We ran PET-OMat-S (machine-learned potential) on Mn2Cu2GeSb [Pmm2] (remark: without LO-TO splitting) and found that its top zone-centre optical mode is 228 1/cm.
When GeSi2Sn [R3m, no. 160] is calculated with rVV10 (remark: without LO-TO splitting), the top zone-centre optical mode is 363 1/cm.
We ran PET-OMat-S (machine-learned potential) on SnGe [F-43m] (remark: without LO-TO splitting) and found that its top zone-centre optical mode is 221 1/cm.
We ran PET-MAD-S 1.6+D3(BJ) (machine-learned potential) on marcasite-type ruthenium diarsenide [Pnnm, no. 58] (remark: without LO-TO splitting) and found that its top zone-centre optical mode is 313 1/cm.
We ran PET-OMat-S (machine-learned potential) on CuPt-ordered AsGa2P (-1.5% biaxial strain in the (11-20) plane) (remark: without LO-TO splitting) and found that its top zone-centre optical mode is 348 1/cm.
When GeSiW [I4mm, no. 107] (at 12 GPa) is calculated with PET-OMat-S (machine-learned potential) (remark: without LO-TO splitting), the top zone-centre optical mode is 380 1/cm.
We ran PET-OMAD-S (machine-learned potential) on Cu2SeTe [P-6m2] (+1.6% uniaxial strain along [0001]) (remark: without LO-TO splitting) and found that its top zone-centre optical mode is 177 1/cm.
We ran PET-OMAD-S (machine-learned potential) on Cd6S3Se2Te [P31m, no. 157] (remark: without LO-TO splitting) and found that its top zone-centre optical mode is 264 1/cm.
When Y2ScGaN4 (yttrium scandium gallium nitride) [R-3m, no. 166] is calculated with PET-OMAD-S (machine-learned potential) (remark: without LO-TO splitting), the top zone-centre optical mode is 613 1/cm.
We ran vdW-DF on LuIn2GaO6 (lutetium indium gallium oxide) [R3, no. 146] (remark: without LO-TO splitting) and found that its top zone-centre optical mode is 561 1/cm.
We ran PET-OMAD-S (machine-learned potential) on ZnTiIr2 intermetallic [Fm-3m, no. 225] (-1.6% biaxial strain in the (111) plane) (remark: without LO-TO splitting) and found that its top zone-centre optical mode is 265 1/cm.
In experiments on CO2 (alpha-CO2 (cubic), Pa-3), the highest zone-centre phonon is 2344 cm⁻¹ (film, 65 K, infrared transmission spectroscopy). We ran DFT-PBEsol on carbon dioxide [P6222, no. 180] (remark: without LO-TO splitting) and found that its top zone-centre optical mode is 1241 1/cm.
We ran SevenNet-l3i5 (machine-learned potential) on CoCrF4 (cobalt chromium fluoride) [Cmmm, no. 65] (remark: without LO-TO splitting) and found that its top zone-centre optical mode is 435 1/cm.
In the lab, unstrained Te (trigonal, P3121) shows a highest zone-centre phonon of 140 cm⁻¹ (300 K, Raman scattering). We ran PET-OMAD-S+D3(BJ) (machine-learned potential) on t-tellurium (+1.6% uniaxial strain along [11-20]) (remark: doubtful; without LO-TO splitting) and found that its top zone-centre optical mode is 107 1/cm.
When GeSi7 [P-4m2, no. 115] is calculated with GFN1-xTB (tight binding) (remark: without LO-TO splitting), the top zone-centre optical mode is 440 1/cm.
As measured, unstrained WSe2 (P63/mmc) has a highest zone-centre phonon of 310 cm⁻¹ (resonant Raman scattering). We ran MACE-MPA-0+D3(BJ) (machine-learned potential) on 2H-tungsten(IV) selenide (-2.4% uniaxial strain along [0001]) (remark: without LO-TO splitting) and found that its top zone-centre optical mode is 296 1/cm.
We ran DFT (LDA) on a sheet of SnS2 (+1.5% biaxial strain in its plane) (remark: without LO-TO splitting) and found that its top zone-centre optical mode is 350 1/cm.
We ran PET-OMAD-S (machine-learned potential) on YInN2 (yttrium indium nitride) [C2/m, no. 12] (remark: without LO-TO splitting) and found that its top zone-centre optical mode is 591 1/cm.
When Pb5SSe4 [I4/mmm] is calculated with GFN1-xTB (tight binding) (remark: without LO-TO splitting), the top zone-centre optical mode is 248 1/cm.
Experiment gives unstrained PbTe (Fm-3m) a highest zone-centre phonon of 31.69 cm⁻¹ (300 K, zone-centre TO phonon). When B1 lead(II) telluride (-2% uniaxial strain along [001]) is calculated with DFT-PBE (remark: without LO-TO splitting), the top zone-centre optical mode is 53 1/cm.
As measured, unstrained LuH2 (Fm-3m) has a highest zone-centre phonon of 1200 cm⁻¹ (powder, Raman spectroscopy). When fluorite-type LuH2 [Fm-3m] (+1% biaxial strain in the (111) plane) is calculated with DFT-PBE (remark: without LO-TO splitting), the top zone-centre optical mode is 1169 1/cm.
When ZrCo3Si4 (zirconium cobalt silicide) [Pmm2, no. 25] is calculated with PET-OMat-S (machine-learned potential) (remark: without LO-TO splitting), the top zone-centre optical mode is 466 1/cm.
When GeO7Sc2Si [Cm, no. 8] (at 12 GPa) is calculated with DFT-PBE (remark: without LO-TO splitting), the top zone-centre optical mode is 1090 1/cm.
When GaInSTe [Pm, no. 6] is calculated with MACE-MPA-0 (machine-learned potential) (remark: without LO-TO splitting), the top zone-centre optical mode is 307 1/cm.
We ran DFT-PBE on SrCd2As2 (strontium cadmium arsenide) [P-3m1, no. 164] (remark: without LO-TO splitting) and found that its top zone-centre optical mode is 155 1/cm.
When rhodium aluminide [P-6m2, no. 187] is calculated with DFT-PBE (remark: without LO-TO splitting), the top zone-centre optical mode is 352 1/cm.
We ran DFT-PBEsol on CSTa2 [R-3m, no. 166] (-1.2% biaxial strain in the (10-10) plane) (remark: without LO-TO splitting) and found that its top zone-centre optical mode is 733 1/cm.
When MgCdZnO3 (magnesium cadmium zinc oxide) [P3m1, no. 156] (+4.5% uniaxial strain along [0001]) is calculated with DFT-PBE (remark: without LO-TO splitting), the top zone-centre optical mode is 538 1/cm.
When AsGaPTl [Pmm2, no. 25] (-0.75% biaxial strain in the (001) plane) is calculated with DFT-PBEsol (remark: without LO-TO splitting), the top zone-centre optical mode is 316 1/cm.
When Pb4SSeTe2 [P3m1, no. 156] is calculated with MACE-MPA-0 (machine-learned potential) (remark: without LO-TO splitting), the top zone-centre optical mode is 221 1/cm.
Experimentally, AlN (F-43m) has a highest zone-centre phonon of 646 cm⁻¹ (film, infrared spectroscopic ellipsometry). We ran PBE+D4 on aluminium nitride [F-43m, no. 216] (+1.5% uniaxial strain along [111], other dimensions held) (remark: without LO-TO splitting) and found that its top zone-centre optical mode is 648 1/cm.
We ran DFT-PBE on GaZr [P-6m2] (on the lattice of HfZr) (remark: without LO-TO splitting) and found that its top zone-centre optical mode is 165 1/cm.